We ran PBE on SiC7 [P-43m] and found that its average volume per atom is 6.9 Å³ per atom. When YOCl (yttrium oxide chloride) [P4/nmm, No. 129] is calculated with LDA, the crystallographic density Dx is 4.907 g/cm3, the average nearest-neighbour interatomic distance is 2.458 Å, the lattice constant a is 3.828 Å, the unit-cell parameter c is 6.485 Å and the avg. NN distance at the Y site (4 neighbors) is 2.212 Å. In experiments on it, a = 3.908, c = 6.605 Å. When a two-dimensional (2D) nanosheet of HfSn2SSe5 is calculated with HSE06@PBE, the calculated min. direct gap is 1.498 eV. When RuGe [Pm-3m, No. 221] (+1.2% uniaxial strain parallel to [001]) is calculated with PET-OMat-S (machine-learned potential), the energy relative to the unstrained structure is 2.001 meV atom⁻¹ and the applied uniaxial stress (σ > 0 for tension) is 3.741 GPa. When K2Te (dipotassium telluride) [Fm-3m, No. 225] (at 2 GPa) is calculated with r²SCAN+D3(BJ), the average volume per atom is 39.9 Å³ per atom. Experiment gives K2Te (Fm-3m) at ambient pressure a volume of 45.15 Å³/atom (diffraction). We ran vdW-DF on PtNiSn2 [P-3m1] and found that its calculated E_gap is 0.00 eV. When NiCuSn8 [C222, No. 21] is calculated with SevenNet-l3i5 (machine-learned potential), the modulus of rigidity (Hill average) is 8.19 GPa, the VRH Young's modulus is 23.29 GPa, the isotropic Poisson ratio (VRH) is 0.422, the longitudinal sound velocity vl (polycrystalline) is 2.859 km/s, the isotropic aggregate VS is 1.051 km/s and the Debye temperature derived from elastic moduli is 123.2 K. We ran r2SCAN on IrCuAl [Pmmm] and found that its average volume per atom is 15.9 Å³ per atom.